In2TeS [Ima2] by rev-vdW-DF2 -> atomic volume 29.7 Å³/atom
CoPd5Si3 [I-4m2] by HSE12s -> atomic volume 14.5 Å³/atom
CoAg [P4/nmm] by MACE-MPA-0 (machine-learned potential) -> atomic volume 14.7 Å³/atom
C5H5Cl3Ti [P21/m], external pressure of 1.5 GPa by HSE06+D3 -> atomic volume 13.1 Å³/atom [observed: C5H5Cl3Ti (P21/m) at ambient pressure: volume 14.71 Å³/atom (296 K, diffraction)]
BeCdHg4Te8Zn2 [Cm] by GGA-PBEsol -> atomic volume 31.1 Å³/atom
FePt4Zn [P4/mmm] by SCAN+rVV10 -> atomic volume 13.9 Å³/atom
Al3NiRu [Cmmm] by PET-OMat-S (machine-learned potential) -> atomic volume 13.4 Å³/atom
TaCr2Ga [P4/mmm] by r²SCAN -> atomic volume 14.4 Å³/atom
LaNiO2 [P4/mmm] by optPBE-vdW (remark: doubtful) -> atomic volume 13.3 Å³/atom
Cr2Pd3Pt5 [Pm], spins ferromagnetic by GGA-PBEsol -> atomic volume 14.4 Å³/atom
Mg2S3SeSn2 [R-3m] by r²SCAN -> atomic volume 21.8 Å³/atom
rosiaite-type NiO6Sb2 [P-31m], external pressure of 1.5 GPa by GGA-PBEsol -> atomic volume 11.2 Å³/atom
F4Np [I41/amd] by SevenNet-0 (machine-learned potential) (remark: doubtful: it relaxed to a cell whose proportions differ from the given one's by over 8%) -> atomic volume 15.3 Å³/atom
O6ScY3 [R3], +1.6% strain applied along the [0001] axis by r2SCAN+D3(BJ)-ATM -> atomic volume 13.8 Å³/atom
SrLa3Mg4 [P4/mmm] by HISS -> atomic volume 33.1 Å³/atom
BaO3Sr2 [Immm], Imm2-ordered by r²SCAN -> atomic volume 18.5 Å³/atom
MnO3Ti [R3c] by PET-OMat-S (machine-learned potential) -> atomic volume 11.1 Å³/atom [observed: MnO3Ti (R-3): volume 10.89 Å³/atom (diffraction)]
Kr [Fm-3m], external pressure of 4 GPa by BEEF-vdW -> atomic volume 36.0 Å³/atom
V2AgO6 [P-1] by GGA-PBEsol -> atomic volume 13.3 Å³/atom
Cd6STe5 [C2/m] by GGA-PBEsol -> atomic volume 25.6 Å³/atom
Pd2CuSn [Fm-3m], at 4 GPa by HSE -> atomic volume 15.1 Å³/atom
C2CrHf4N3 [I4mm] by HSEsol (remark: not the ground state; doubtful) -> atomic volume 11.3 Å³/atom
Cr2HfN5Ti2 [R3m] by r²SCAN -> atomic volume 9.7 Å³/atom
CuPdRh6 [C2/m], C2/m configuration, 50% heteroatomic pairs by r²SCAN -> atomic volume 13.6 Å³/atom